With HSE06@PBE, we obtain for Hf3Si3N8 [R3] a calculated band gap of 4.1 eV. With PBEsol, we obtain for Ga2Al2AsSb3 [R3m] (uniaxial strain ε = -0.75% along [0001]) a mean electron mass of 0.09 m_e. With r2SCAN, we obtain for Ge3Hf3N8 [Pm] a mean electron mass of 0.30 m_e. Calculations on Mn5Se8 [C2/m] with PBEsol yield a density of states within about 0.4 eV of the Fermi level of 0.678 states/eV per atom and a spin polarisation near the Fermi level of 3.25 %. With PBE, we obtain for epsilon-Au3In a volume of 19 Å³/atom. In the lab, it shows a volume of 17.98 Å³/atom (diffraction). With PBEsol, we obtain for Ru2NiSi6 [I4/mmm] a lowest optical phonon at the zone centre (negative if imaginary) of 107.2 cm⁻¹. Calculations on SnTi2O6 [C222] with rigid-ion Morse (force field) yield a bulk modulus of 83 GPa. Calculations on L12 MnPt3 [Pm-3m] (at 3 GPa) with PBEsol yield a volume of 14 Å³/atom. Experiment gives MnPt3 (Pm-3m) at ambient pressure a volume of 14.80 Å³/atom (diffraction).